Calculated properties

DFT (PBEsol) gives cubic Hg3Te2Cl2 [I213] a mean electronic relative permittivity of 7.509, a long-wavelength refractive index (mean over directions) of 2.740 and a birefringence (extraordinary less ordinary index) of 0.000. When it is measured, the refractive index is 2.68 (at 700 nm, measured dispersion).
rigid-ion Morse (force field) gives rhombohedral ZnSrO2 [R-3m] (remark: doubtful: it relaxed to a cell whose proportions differ from the given one's by over 8%) an elastic constant C11 of 54.07 GPa, an elastic constant C12 of 22.16 GPa, an elastic constant C13 of 34.85 GPa, an elastic constant C33 of 205.1 GPa and an elastic constant C44 of -36.25 GPa.
r2SCAN+D3(BJ)-ATM predicts that orthorhombic TaSr2RbO5 [Immm] (remark: doubtful) has a hole mass (harmonic mean over directions) of 2.778 m_e.
SevenNet-l3i5 (machine-learned potential) gives monoclinic Cd2Zn2Se3Te [Pm] a formation energy of -0.6 eV per atom.
BEEF-vdW predicts that tetragonal NiSc2La [P4/mmm] has a theoretical band gap of 0.0 eV.
DFT-LDA gives rhombohedral CoLaH6 [R-3m] (-0.5% biaxial strain in the (0001) plane) a theoretical smallest direct gap of 1.735 eV.
PET-OMAD-S+D3(BJ) (machine-learned potential) gives rhombohedral TiAs2S6 [R3] (+1.5% biaxial strain in the (0001) plane) a lowest optical phonon at the zone centre (negative if imaginary) of 72.14 cm⁻¹.
AM05 gives Sr2ZnO2I2 [C2/m] a theoretical band gap of 3.4 eV.
HSE06 hybrid DFT gives rhombohedral GaTi2S [R3m] a formation energy of -0.9 eV per atom.
PBEsol+D3 predicts that rhombohedral AlBiF6 [R-3] (remark: doubtful: it relaxed to a cell whose proportions differ from the given one's by over 8%) has a hole mass (harmonic mean over directions) of 7.274 m_e, a shear modulus (Hill average) of 25.57 GPa, a Young's modulus (Hill average) of 64.70 GPa, an elastic constant C11 of 79.64 GPa and an elastic constant C12 of 17.60 GPa.
PBEsol+SOC predicts that monoclinic SnSeTe [C2/m] has a density of states within about 0.2 eV of the Fermi level of 0.428 states/eV per atom.
HSE06 hybrid DFT gives hexagonal Pt5Ba [P6/mmm] a volume of 19 Å³ per atom.
PBEsol on HSE06 bands + spin-orbit coupling gives zinc-blende MgSe [F-43m] (+2.4% shear strain between [001] and [110]) an electron mobility at 300 K (mean over directions) of 316.7 cm²/(V s) and a hole mobility at 300 K (mean over directions) of 21.98 cm²/(V s).
r2SCAN+D3(BJ) predicts that triclinic NSe2O [P-1] (at 2 GPa) (remark: without LO-TO splitting) has a highest zone-center phonon frequency of 850 cm⁻¹.
GW (G0W0 from HSE06) gives trigonal ZrAs2O6F2 [P-3m1] (at 8 GPa) a theoretical band gap of 7.0 eV.
DFT-LDA predicts that cubic ZnMgK2F6 [Fm-3m] has a volume of 12 Å³ per atom.
r2SCAN+rVV10 predicts that ScCo4Zn [F-43m] (+3% uniaxial strain along [111]) has a volume of 13 Å³ per atom.
r2SCAN+SOC gives MnIr5 [Cmmm] a density of states within about 0.2 eV of the Fermi level of 0.829 states/eV per atom, a largest spin moment on one atom of 3.438 μB and a largest orbital moment on one atom, in size of 0.108 μB.
r2SCAN meta-GGA gives tetragonal AlIn2P2As [I-4m2] (-0.8% biaxial strain in the (001) plane) a volume of 24 Å³ per atom.
PBEsol+D3(BJ) predicts that tetragonal LiKSe [P4/nmm] (at 4.5 GPa) has a volume of 20 Å³ per atom. Measurements on LiKSe (P4/nmm) at ambient pressure find a volume of 24.62 Å³/atom (diffraction).
r2SCAN+D3(BJ)-ATM gives cubic In2ZrY [Fm-3m] a formation energy of -0.4 eV per atom.
DFT-LDA gives MoInO4 [Cmmm] a lowest optical phonon at the zone centre (negative if imaginary) of 44.42 cm⁻¹.
DFT (PBEsol) gives rock-salt ZrN [Fm-3m] (+1.5% biaxial strain in the (111) plane) a resistivity at 300 K of 12 μΩ cm. Experimentally, unstrained ZrN (fcc, Fm-3m) has a resistivity of 21 μΩ cm.
DFT (PBEsol) gives tetragonal Al5Rh3 [P4mm] a resistivity at 300 K of 13 μΩ cm.